{"formula": "ordered In1.5Al1.5NAs2", "sg": "P3m1, no. 156", "case": "point defect S_As (site 3 of 4), on 1 of 12 sublattice sites", "xc": "r2SCAN", "lattice constant a [Å]": 3.901, "lattice constant c [Å]": 19.18, "mean distance from the doped site to its 4 nearest neighbours [Å]": 2.444, "change in volume per atom [%]": 0.314}
{"formula": "Cs5HBr4", "sg": "Fmmm, no. 69", "case": "point defect S_Br (site 2 of 2), on 1 of 12 sublattice sites", "xc": "r2SCAN", "lattice constant a [Å]": 7.280, "lattice constant b [Å]": 7.207, "lattice constant c [Å]": 35.83, "change in volume per atom [%]": 0.212}
{"formula": "ordered Hf0.6Zr0.4S1.6Te0.4", "case": "point defect Nb_Zr (next to 6 S) in a sheet, on 1 of 4 sublattice sites", "xc": "r2SCAN", "lattice constant a [Å]": 3.691, "lattice constant b [Å]": 16.09, "height between the outermost atoms [Å]": 4.045, "mean distance from the doped site to its 6 nearest neighbours [Å]": 2.506, "change in area per atom [%]": -1.869}
{"formula": "MgNi2H3", "sg": "Cmce, no. 64", "xc": "r2SCAN", "lattice constant a [Å]": 4.460, "lattice constant b [Å]": 8.756, "lattice constant c [Å]": 4.638, "density [g/cm³]": 5.306, "mean distance to the nearest neighbour [Å]": 1.756, "shortest distance between two atoms [Å]": 1.632, "measured": "a = 4.59, b = 8.794, c = 4.686 Å (on the paper's own axes)"}